{"formula": "trigonal InGaSSe", "sg": "P3m1, no. 156", "case": "biaxially strained by +1.5% in the (0001) plane", "xc": "CAM-B3LYP", "theoretical Eg^dir [eV]": 3.522}
{"formula": "TlBiS2", "sg": "R-3m", "xc": "r2SCAN", "mean phonon thermal conductivity κph at a temperature of 300 K [W/(m·K)]": 0.991, "lattice thermal conductivity perpendicular to the c axis at 300 K [W/(m·K)]": 1.125, "lattice thermal conductivity parallel to c (300 K) [W/(m·K)]": 0.722, "average lattice thermal conductivity of the isotopically pure crystal at 300 K [W/(m·K)]": 0.991, "expt.": "thermal conductivity 0.875 W/(m K) (300 K)"}